We ran phonons alone in PBEsol, at 300 K on Ca2Pd3Be in R-3m, no. 166 and found that its electronic mean free path ℓ at T = 300 K is 16.1 nm.
When SrNi12B6 in R-3m is calculated with a learned potential, quasi-harmonic to first order, on a structure that the potential relaxed and DFT didn't, the average linear thermal expansion coefficient at 300 K (machine-learning potential) is 9.3 ×10⁻⁶ K⁻¹, the MLIP-predicted mean CLTE, 300 K to 1000 K is 10.6 ×10⁻⁶ K⁻¹, the Grüneisen parameter γ at 300 K (MLIP) is 1.48, the constant-volume temperature derivative of pressure at 300 K from a machine-learned force field is 4.94 MPa/K, the axial thermal expansivity along a at T = 300 K using a machine-learned force field is 9.8 ×10⁻⁶ K⁻¹ and the linear thermal expansion coefficient along the b axis at 300 K from a machine-learned potential is 9.8 ×10⁻⁶ K⁻¹.
We ran r²SCAN on VO2F in Cc and found that its elastic shear modulus is 42.5 GPa and its Young's modulus is 88 GPa.
We ran r²SCAN+rVV10 on Ni2SbTe2 in R3m, no. 160 and found that its V/N is 21.6 A^3/atom. In the lab, Ni2SbTe2 (P63/mmc) shows a volume of 20.75 Å³/atom (diffraction).
When SrAg in Cmcm, no. 63 (spin polarization neglected) is calculated with r²SCAN, the V/N is 31.6 A^3/atom. In the lab, SrAg (Pnma) shows a volume of 31.59 Å³/atom (diffraction).
When Ta2MoTc in Fm-3m, no. 225 is calculated with LDA, the TDDFT reflectance at 58.4 nm is 28.5 %, the TDDFT reflectance at 30.4 nm is 4.47 %, the TDDFT absorption depth at 58.4 nm is 7.2 nm and the TDDFT absorption depth at 30.4 nm is 5.5 nm.
When C4H4O2N4 in Fmmm, no. 69 is calculated with HSE06+D3, the calculated energy gap is 4.28 eV.
When LiCo2FeO4 in I-42m, no. 121 is calculated with r²SCAN+U, the magnetization M is 0.12 Bohr magnetons per atom.
When double perovskite NaLa2TaO6 is calculated with PBEsol, the calculated energy gap is 4.01 eV.
We ran at 0 K, r²SCAN on RbKGe2I6 in R3 and found that its max. clamped EO coefficient rij is 41.04 pm/V, its maximum n³r (clamped) is 424.5 pm/V and its maximum clamped electro-optic figure of merit n³r/ε (ε along the field) is 42.60 pm/V.
When zinc-blende cadmium(II) selenide is calculated with r²SCAN+D4, the ΔHf is -0.75 eV/atom. Experimentally, CdSe (hexagonal, P63mc) has a formation enthalpy of -0.7504 eV/atom (298 K).
We ran HSE06 on tetragonal zirconium oxide sulfide in P4/nmm, no. 129 and found that its ΔHf is -2.67 eV/atom.
We ran r²SCAN+D4 on hafnium nitride iodide in R-3m, no. 166 and found that its ΔHf is -1.64 eV/atom.
When BiMg3Br3 in Pm-3m, no. 221 is calculated with r²SCAN+rVV10, the calculated density is 4.68 g cm⁻³, the energy relative to the most stable decomposition products is 113 meV atom⁻¹ and the atomization energy per atom is 2.87 eV/atom.
We ran r²SCAN on Na4AuPb in Fmmm and found that its magnetization M is 0.00 Bohr magnetons per atom.
When calcium metatantalate in P-31m, no. 162 is calculated with r²SCAN, the energy relative to the most stable decomposition products is 46 meV atom⁻¹.
We ran r²SCAN+rVV10 on TlTaOI4 in C2 and found that its V/N is 31.9 A^3/atom.
We ran r²SCAN on BeZnSn2As4 in I-4, no. 82 and found that its ΔHf is -0.25 eV/atom.
We ran r²SCAN+rVV10 on AcGeBi in Cmcm, no. 63 and found that its V/N is 30.7 A^3/atom.
We ran r²SCAN on Ce2RuN4 in I4/mmm, no. 139 and found that its calculated density is 7.56 g cm⁻³, its atomization energy per atom is 5.74 eV/atom and its N(EF) is 0.357 per eV per atom.
We ran r²SCAN+rVV10 on Rb2ZrTe3 in Cmc21, no. 36 and found that its calculated density is 4.34 g cm⁻³ and its atomization energy per atom is 3.73 eV/atom.
When zinc-blende cuprous chloride in F-43m, no. 216 is calculated with DD-r²SCANH with spin-orbit coupling, the DD-r2SCANH minimum direct gap minus fundamental gap is 0.00 eV.
We ran r²SCAN on cuprous aluminum tetrabromide in P-42c, no. 112 and found that its magnetization M is 0.00 Bohr magnetons per atom.
When CaLaCo4B4 in P4/mmm, no. 123 is calculated with r²SCAN, the calculated energy gap is 0.00 eV.
We ran r²SCAN on MnVN2 in P4/mmm, no. 123 and found that its calculated density is 6.12 g cm⁻³, its energy relative to the most stable decomposition products is 69 meV atom⁻¹, its atomization energy per atom is 5.27 eV/atom and its N(EF) is 0.50 per eV per atom.
When Zn2Pt3O8 in P-1, no. 2 is calculated with r²SCAN, the ΔHf is -0.92 eV/atom.
We ran HSE06 on SrScSiH in P-6m2, no. 187 and found that its magnetization M is 0.00 Bohr magnetons per atom.
When CsLi2PbCl5 in P4/mmm, no. 123 is calculated with HSE06, the calculated minimum direct band gap is 4.89 eV.
When AlGeTe in R-3m, no. 166 is calculated with HSE06, the calculated minimum direct band gap is 1.28 eV.
We ran r²SCAN+rVV10 on LuAgSe2 in P212121, no. 19 and found that its calculated density is 7.76 g cm⁻³, its energy relative to the most stable decomposition products is 6 meV atom⁻¹ and its atomization energy per atom is 4.62 eV/atom. In the lab, it shows a density of 7.64 g/cm³ (orthorhombic, AgErSe2 type, X-ray density).
We ran PBEsol on NbPdAu in Imm2, no. 44 and found that its ΔHf is -0.37 eV/atom.
When Ba2PbThO6 in R-3, no. 148 is calculated with r²SCAN, the electron DOS mass is 1.21 m₀, the electron effective mass in the lightest direction is 0.59 m₀, the effective electron mass mn* in the direction of largest mass is 0.61 m₀, the energy of the next band above the CBM at the same k-point, relative to the CBM is 2.85 eV, the hole density-of-states effective mass is 5.91 m₀ and the lowest hole effective mass in any crystal direction is 0.93 m₀.